First-principles data

compound & symmetry & case & theory & volume per atom [Å³/atom] & measured \\
\hline
D022 Al3Ta & - & - & PET-OMAD-S (machine-learned potential) & 15.6 & volume 15.75 Å³/atom (293 K, diffraction) \\
Rh & - & - & r2SCAN & 13.9 & volume 13.75 Å³/atom (diffraction) \\
Ga2SeS & P-3m1 & P-3m1 order with 17% unlike pairs & MACE-MPA-0+D3(BJ) (machine-learned potential) & 23.6 & - \\
ZrNb3Si4 (zirconium niobium silicide) & #6 & - & PET-OMat-S (machine-learned potential) & 16.1 & - \\